Cs2HgSbBr6 (Fm-3m, No. 225), (110) slab
functional: r²SCAN+rVV10
workfunction: 5.2 eV

Ba4O3 (R-3m, No. 166)
functional: vdW-DF3-opt2
mass per unit volume: 5.54 g/cm3
signed distance to the hull of all other phases (positive above): 43 meV atom⁻¹
total density of states (TDOS) at EF: 0.43 per eV per atom

Y4P3Se (I4/mmm, No. 139)
functional: r2SCAN
heat of formation: -2.0 eV per atom

Si2BP (I-42d, No. 122), (114) slab
functional: r2SCAN
remark: may be polar
γ_surf: 1.8 J m⁻²

V5AlC2 (Immm, No. 71), (121) slab
functional: r2SCAN
γ_surf: 2.7 J m⁻²

SmZnGe (P63/mmc, No. 194)
functional: phonons alone in r²SCAN, at 300 K
electronic mean free path ℓ at T = 300 K calculated with r²SCAN: 9.6 nm

Na7Tl (Fm-3m, No. 225)
functional: r²SCAN with the coupling to phonons
electronic heat capacity coefficient γel (r2SCAN functional): 8.21 mJ/(mol K²)

Al6C3N2 (R-3m, No. 166)
functional: r2SCAN
heat of formation: -0.6 eV per atom

CaC6 (P63/mmc, No. 194)
functional: r2SCAN
magnetic moment per atom: 0.0 μB per atom

Ti5Sn3O (P63/mcm, No. 193)
functional: r2SCAN
mass per unit volume: 6.78 g/cm3
signed distance to the hull of all other phases (positive above): 13 meV atom⁻¹
energy of cohesion: 4.93 eV per atom
total density of states (TDOS) at EF: 0.61 per eV per atom

marcasite-type RuTe2 (Pnnm)
functional: r2SCAN
r2SCAN-BTE phonon thermal conductivity at 300 K, maximised over all directions: 26.34 W/m·K

MoBr3 (P63/mcm, No. 193)
functional: r²SCAN+U+rVV10
remark: without scattering by spins
BTE-calculated LTC along the a axis at 300 K using r2SCAN+U: 0.56 W/m·K
lattice thermal conductivity along the b axis at 300 K (BTE, r2SCAN+U): 0.56 W/m·K
phonon thermal conductivity in the c direction at 300 K from the BTE with r2SCAN+U force constants: 10.84 W/m·K
κl,avg (300 K, isotopically pure, BTE, r²SCAN+U): 4.21 W/m·K
maximum directional κL at 300 K from the r2SCAN+U phonon Boltzmann transport equation: 10.84 W/m·K

K2Sb4S7 (C2/c, No. 15)
functional: HSE06+D3
heat of formation: -0.6 eV per atom

Al2Te2O5(TeO3)2 (P1, No. 1)
functional: HSE06
heat of formation: -1.6 eV per atom

LiGeF3 (R3m)
functional: r²SCAN+rVV10
shear modulus: 14 GPa
E-modulus: 36 GPa

YCuTe2 (P2/m, No. 10)
functional: AMSET without the carriers' screening of phonons (r²SCAN's bands fitted to HSE06's, with spin-orbit coupling)
μe (AMSET, 600 K): 44 cm2/V·s
peak n-type thermoelectric power factor S²σ at 600 K from AMSET: 7.1 μW/(cm K²)
n-type Seebeck coefficient S (10¹⁹ cm⁻³, 600 K, AMSET): -261 μV K⁻¹
maximum n-type thermoelectric figure of merit at 600 K for an assumed κL: 0.28
electron mobility μe at 600 K along the second-highest-mobility axis (AMSET): 36 cm2/V·s
intrinsic electron–polar-phonon scattering rate at 600 K: 99.4 per ps

NaInSe2 (Fd-3m)
functional: r²SCAN+rVV10
V/N: 23 Å^3/atom
measured: NaInSe2 (R-3m): volume 23.79 Å³/atom (diffraction)

KScMo2O8 (P-3m1, No. 164), (10-13) slab
functional: r²SCAN+rVV10
γ_surf: 0.5 J m⁻²

B2 MgHg
functional: the bands' velocities (r²SCAN, with PBEsol's spin-orbit correction)
ħω_p (r²SCAN): 8.93 eV

MgZnSnO4 (Imma)
functional: r²SCANh, of the electrons alone, at long wavelengths
optical anisotropy Δn: 0.068
refr. index: 1.868

RbPSe3 (P3121, No. 152)
functional: r²SCAN+rVV10
r2SCAN-BTE phonon thermal conductivity at 300 K, maximised over all directions: 0.40 W/m·K

AlSiP (R3m, No. 160)
functional: phonons at Γ and the response to a field (r²SCAN)
static dielectric constant used in AMSET: 10.5
effective polar optical phonon energy: 57 meV

Y6MgRh2 (Immm)
functional: r2SCAN
heat of formation: -0.5 eV per atom

akimotoite (MgSiO3) (R-3, No. 148)
functional: r2SCAN
r2SCAN-BTE phonon thermal conductivity at 300 K, maximised over all directions: 28.09 W/m·K

Zn5Te4S (Imm2, No. 44), temperature: 300
functional: HSE06
phonon thermal conductivity in the direction of highest conductivity at 300 K from HSE06 Boltzmann transport calculations: 8.58 W/m·K
average lattice thermal conductivity without isotope scattering at 300 K from the Boltzmann transport equation using HSE06: 8.07 W/m·K
four-phonon scattering rate normalized to the total rate for heat-carrying phonons at 300 K (BTE at the HSE06 level): 14.2 %
HSE06 BTE mean free path Λ50 at 50% thermal conductivity accumulation at 300 K: 167.3 nm
300 K lattice thermal conductivity (LTC) along a from the Peierls–Boltzmann equation using HSE06: 8.58 W/m·K
HSE06-BTE κl ∥ b at 300 K: 7.08 W/m·K

Cd2TeSe (P-4m2, No. 115)
functional: r²SCAN+rVV10
r2SCAN-BTE phonon thermal conductivity at 300 K, maximised over all directions: 3.63 W/m·K

HgSnS3 (P21/m, No. 11)
functional: r2SCAN
bulk modulus K: 36 GPa

MgSc2S3 (I4/mmm, No. 139), spin-orbit: if heavy
functional: phonons alone in r²SCAN, at 300 K
resistivity due to electron-phonon scattering at 300 K: 42.00 μΩ cm
electron MFP at 300 K (r²SCAN, incl. SOC correction if any): 4.1 nm

TmHgO (P4/nmm)
functional: r2SCAN
remark: 4f moments left out
magnetic moment per atom: 0.0 μB per atom

chalcopyrite LiInTe2
functional: r2SCAN
mass per unit volume: 4.69 g/cm3
signed distance to the hull of all other phases (positive above): -39 meV atom⁻¹
energy of cohesion: 2.91 eV per atom
measured: density 4.87 g/cm³ (tetragonal)

NaLa2TaO6 (P21/c, No. 14)
functional: r²SCAN+rVV10
heat of formation: -3.4 eV per atom

Sr2Ag12Al5 (R-3m, No. 166), (10-10) slab
functional: r2SCAN
γ_surf: 1.0 J m⁻²